Computed values

compound, symmetry, system, theory, remark, result, expt.
SrSnO3 (strontium tin oxide), No. 12, -, DFT-r2SCAN, -, ρ 5.601 g/cm³; mean NN distance 2.076 Å; unit-cell edge length a 13.57 Å; b lattice parameter 3.332 Å; lattice parameter c 7.075 Å; β (conventional cell) 109.5 °, "SrSnO3 (perovskite, Pnma): density 6.434 g/cm³ (from unit-cell volume)"
FePbF6 (iron lead fluoride), No. 225, -, DFT-HSE06, doubtful: it includes the strain energy of another functional's geometry, E_f -2.33 eV per atom, -
Sn2Al2Se3S, No. 42, -4.5% uniaxial strain along [010], LAK, -, N(E) within ~0.2 eV of E_F 0.222 states/eV per atom, -
K4TeSe, No. 123, -, vdW-DF-cx, without LO-TO splitting, highest Γ-point phonon frequency 151 cm^-1, -
intermetallic V2MoRu, No. 123, -, DFT-PBEsol, -, E_f -0.26 eV per atom, -
Co4Ni4AsP3, I4mm, -, DFT-r2SCAN, -, E_f -0.40 eV per atom, -
CaMn2P2 (calcium manganese phosphide), No. 164, -0.75% uniaxial strain along [0001], DFT (LDA), -, N(E) within ~0.2 eV of E_F 0.740 states/eV per atom; spin polarization around the Fermi energy 9.76 %; highest spin magnetic moment among all atomic sites 1.945 Bohr magnetons, "CaMn2P2 (P-3m1): ordered moment 4.2 μB (for Mn, give or take 0.5, at a low temperature, by neutron diffraction, on a single crystal)"
SnGe4Se4Te, No. 160, -, DFT (LDA), -, compression modulus 50 GPa, -